crystal & space group & case & functional & remark & result & expt. \\
\hline
Mn2SnSe4 & I-42m & - & DD-r²SCANH & - & theoretical energy band gap 1.69 eV & - \\
tetragonal Ag$_{2}$TlInS$_{4}$ & I$\bar{4}$ & - & LDA & doubtful: it includes the strain energy of another functional's geometry & formation energy per atom -0.34 eV per atom & - \\
tetragonal LuFeNO & P4/mmm & - & r²SCAN & - & single-crystal elastic constant C11 250.1 GPa; single-crystal elastic constant C12 83.20 GPa; single-crystal elastic constant C13 108.4 GPa; single-crystal elastic constant C33 479.8 GPa; highest spin magnetic moment among all atomic sites 3.515 Bohr magnetons & - \\
tetragonal germanium disulphide & P4$_{2}$/nmc & +2% [001] uniaxial strain & r²SCAN+D3(BJ) & - & V/N 22.6 Å³/atom & unstrained GeS2 (I-42d): volume 22.88 Å³/atom (diffraction) \\
rhombohedral InBAs$_{2}$ & R3m & - & LDA & doubtful: it includes the strain energy of another functional's geometry & formation energy per atom 0.24 eV per atom & - \\
orthorhombic Ag$_{3}$CuRu$_{2}$ & Amm2 & - & r²SCAN & - & net spin moment 0.66 Bohr magnetons per atom & - \\
ZrPd3 & Pm-3m & on the lattice of YPd3 & GGA-PBEsol & - & theoretical energy band gap 0.00 eV & - \\
AgCuO2 & P21/c & - & MACE-MPA-0 (machine-learned potential) & - & formation energy per atom -0.46 eV per atom & - \\
C4H7N3S2 & P21/c & - & r²SCAN+D3(BJ) & - & formation energy per atom -0.02 eV per atom & - \\
Co2GaGe & Fm-3m & - & GGA-PBEsol & - & single-crystal elastic constant C12 151.6 GPa; single-crystal elastic constant C44 59.75 GPa; highest spin magnetic moment among all atomic sites 0.615 Bohr magnetons; Poisson's ratio (Hill) 0.359; speed of sound (longitudinal, polycrystalline) 5.405 km s⁻¹; transverse elastic wave velocity in the polycrystal 2.536 km s⁻¹ & - \\
orthorhombic Ta$_{3}$Nb$_{2}$C$_{5}$ & Immm & (010)-plane biaxial strain: +0.75% & r²SCAN & - & V/N 11.3 Å³/atom & - \\
monoclinic Mg$_{2}$Cd$_{5}$STe$_{6}$ & Cm & +1% [010] uniaxial strain & r²SCAN & - & electron effective mass m* 0.14 m₀ & - \\
orthorhombic AuS$_{2}$I & C222$_{1}$ & - & LDA & - & formation energy per atom -0.18 eV per atom & - \\
trigonal RbNiO$_{6}$I & P312 & - & GGA-PBEsol & - & V/N 15.3 Å³/atom & - \\
LiCa4TaNb2O12 & I4/mmm & - & GW (G₀W₀@r²SCAN) & - & theoretical smallest direct gap 4.488 eV & - \\
orthorhombic Ta$_{3}$SiC & Cmcm & - & GGA-PBEsol & - & bulk elastic modulus 255 GPa & - \\
hexagonal Zr$_{6}$SiP$_{2}$ & P$\bar{6}$2m & - & LDA & - & electronic density of states near the Fermi level (within about 0.2 eV) 0.344 states/eV per atom & - \\
Ag2HgSiS2Te2 & Aem2 & - & r²SCAN & - & theoretical smallest direct gap 1.013 eV & - \\
tetragonal FeSn$_{4}$ & P4/mcc & (001)-plane biaxial strain: +0.5% & N12 & - & theoretical energy band gap 0.00 eV & - \\
Mg2PAs3 & Cmc21 & - & GGA-PBEsol & - & bulk elastic modulus 52 GPa & - \\
orthorhombic InGa$_{3}$As$_{2}$P$_{2}$ & Pmm2 & - & HSE & doubtful: it includes the strain energy of another functional's geometry & formation energy per atom -0.43 eV per atom & - \\
orthorhombic silver gallium diselenide & Ibam & - & r²SCAN & - & V/N 24.1 Å³/atom & AgGaSe2 (I-42d): volume 24.42 Å³/atom (diffraction) \\
chromium(III) oxide chloride & - & isolated sheet, uniaxially strained in-plane by +1%, normal to a shortest lattice vector, remaining dimensions unchanged & GGA-PBEsol & - & ionization potential (IP) 5.62 eV & - \\
tetragonal CdAc$_{2}$O$_{4}$ & I4/mmm & - & sX-LDA & - & theoretical energy band gap 1.81 eV & - \\